Computed values

Q: What does r2SCAN+rVV10 give for Y3SbTe2Cl2 (Cmmm, No. 65)?
A: The theoretical band gap of a free layer is 0.65 eV.

Q: What does HSE06 hybrid DFT give for RbTlSeO3 (P-3m1, No. 164)?
A: The theoretical band gap is 3.8 eV.

Q: What does r2SCAN meta-GGA give for W2RhB2 (Cmmm)?
A: The formation energy is -0.3 eV per atom.

Q: What does r2SCAN+rVV10 give for pyrophyllite dehydroxylate (Al2Si4O11)?
A: The volume is 13 Å³ per atom.
In experiments on Al2Si4O11 (P-1), the volume is 13.06 Å³/atom (diffraction).

Q: What does r2SCAN meta-GGA give for KAu3S2 (P-3m1)?
A: The volume is 27 Å³ per atom.

Task: estimate the DFT (PBE) result for FeNi2Ir (P4/mmm).
Answer: density 12.45 g/cm³, energy above competing phases 30 meV/atom, cohesive energy 5.49 eV/atom and states at Fermi level 0.77 per eV per atom

Q: What does r2SCAN meta-GGA give for EuMo2Al4 (I4/mmm, No. 139)?
A: The net magnetic moment is 0.9 μB per atom.

Task: estimate the HSE06 hybrid DFT result for CaHfF6 (P-31c, No. 163).
Answer: theoretical least direct gap 9.49 eV, density 3.79 g/cm³ and energy above competing phases 19 meV/atom

Task: estimate the HSE06 hybrid DFT result for BaGa2SnS6 (P1).
Answer: theoretical least direct gap 3.35 eV

Task: estimate the r2SCAN+U result for CsRbCr2F6 (P4/m).
Answer: formation energy -2.9 eV per atom

Q: What does r2SCAN+U give for MnFeO2 (P4/mmm, No. 123)?
A: The density is 5.60 g/cm³ and the energy above competing phases is 43 meV/atom.

Q: What does HSE06 hybrid DFT give for CsYMgF6 (F-43m, No. 216)?
A: The net magnetic moment is 0.0 μB per atom.

Q: What does r2SCAN meta-GGA give for NbN (I4/m)?
A: The volume is 13 Å³ per atom.
Measurements on NbN (Fm-3m) find a volume of 10.52 Å³/atom (diffraction).

Task: estimate the r2SCAN meta-GGA result for LiCoSiO4 (Imma, No. 74).
Answer: density 4.37 g/cm³, energy above competing phases 21 meV/atom and cohesive energy 5.47 eV/atom

Task: estimate the r2SCAN+rVV10 result for NbCo2Pt (I-4m2, No. 119).
Answer: volume 13 Å³ per atom

Task: estimate the HSE06 hybrid DFT result for 1T-Li2MnO2.
Answer: formation energy -1.9 eV per atom

Task: estimate the r2SCAN meta-GGA result for Lu3Co4Al5 (Pm).
Answer: largest atomic moment 0.57 μB, magnetisation 0.01 T and size of the spin polarisation at Fermi level 4 %

Task: estimate the r2SCAN meta-GGA result for Pb3Mo2F12 (P-6, No. 174).
Answer: net magnetic moment 0.0 μB per atom

Q: What does r2SCAN+rVV10 give for Ra5SnSbI3 (Cm, No. 8)?
A: The volume is 49 Å³ per atom.

Task: estimate the HSE06 hybrid DFT result for AgIr(PO4)2 (P-1, No. 2).
Answer: theoretical least direct gap 1.31 eV and density 5.51 g/cm³

Task: estimate the r2SCAN meta-GGA result for rubidium dichloroiodide (R-3m, No. 166).
Answer: volume 34 Å³ per atom

Task: estimate the HSE06 hybrid DFT result for Cs2HgPdCl6 (I4/mmm).
Answer: theoretical band gap 2.1 eV

Q: What does the Hubbard-I limit (on PBEsol, with multiplets scaled to measurement) give for YbCo6Ge6 (P6/mmm)?
A: The f ion's valence in the Hubbard-I limit is 3 and the energy to bring an electron from the filled bands into the f shell, in the Hubbard-I limit is 0.5 eV.

Task: estimate the DFT (PBEsol) result for KNi2Be4As2 (P4/mmm).
Answer: volume 14 Å³ per atom